Crystal & Space group & System & observed & Theory & Remark & Result \\
\hline
La2Mg & I4/mmm & at a pressure of 4.5 GPa & - & DFT-r2SCAN & - & DOS within ~0.2 eV of EF 0.953 states/eV per atom; ⟨vF⟩ 4.067 10⁵ m/s \\
NbAgGe2 & P4/nmm & - & - & BEEF-vdW & - & E_form -0.08 eV atom⁻¹ \\
ordered Fe2Ga0.5Al2.5 & P4/mmm & non-spin-polarized & - & DFT-PBEsol & - & V/N 12.2 Å³ per atom \\
SrH2 & P63/mmc & - & SrH2 (Pnma): formation enthalpy -180 kJ/mol (at 298 K) & WC & - & E_form -0.57 eV atom⁻¹ \\
Sn3Si4Ge7 & R3m & R3m order with 29% unlike pairs & - & PET-OMat-S (machine-learned potential) & without LO-TO splitting & maximum zone-center phonon frequency (no LO-TO splitting) 374 cm^-1 \\
C10H8Br2Fe & P21 & at a pressure of 3 GPa & - & HSE06+D3(BJ) & - & lowest zone-centre optic mode frequency (negative when imaginary) 44.21 cm^-1 \\
AgGa2S3Br & Cm & on the lattice of AgGa2S3I & - & PET-MAD-S 1.6 (machine-learned potential) & - & arithmetic mean of the Voigt and Reuss shear moduli 16.45 GPa; polycrystalline Young's modulus (Hill) 41.93 GPa; isotropic Poisson ratio (VRH) 0.275; longitudinal sound speed in the polycrystalline material 3.607 km s⁻¹; aggregate shear-wave velocity VS 2.011 km s⁻¹; θD^el 228.9 K \\
MoTi3HfC5 & R3m & - & - & vdW-DF-C09 & - & E_form -0.84 eV atom⁻¹ \\
NaBa4Ta3O12 & Im-3m & +4.5% shear strain between [110] and [001] & - & r2SCAN+rVV10 & - & calculated band-gap energy 3.35 eV \\
CSe2 & P42/mnm & at a pressure of 1.5 GPa & - & HSE06+D3 & - & calculated minimum vertical band gap 2.684 eV \\
Se2F & C2/m & - & - & B1WC & - & calculated minimum vertical band gap 1.201 eV \\
Hg4ZnMg2Te7 & R3m & - & - & DFT-PBEsol & - & E_form -0.36 eV atom⁻¹ \\
ZrNbB2 & Amm2 & - & - & DFT-PBEsol & - & DOS within ~0.2 eV of EF 0.391 states/eV per atom; ⟨vF⟩ 4.665 10⁵ m/s \\
Ga2Mo2C & P63/mmc & - & - & SevenNet-l3i5 (machine-learned potential) & - & lowest zone-centre optic mode frequency (negative when imaginary) 17.97 cm^-1 \\
CoB & Pnma & +1.5% biaxial strain in the (100) plane & unstrained CoB (Pnma): volume 7.86 Å³/atom (diffraction) & TM & - & V/N 7.6 Å³ per atom \\
MoTi3C4 & R-3m & - & - & DFT-r2SCAN & - & DOS within ~0.2 eV of EF 0.261 states/eV per atom; arithmetic mean of the Voigt and Reuss shear moduli 208.0 GPa; polycrystalline Young's modulus (Hill) 502.3 GPa; elastic tensor component C11 565.1 GPa; elastic tensor component C12 137.3 GPa; elastic tensor component C13 156.1 GPa \\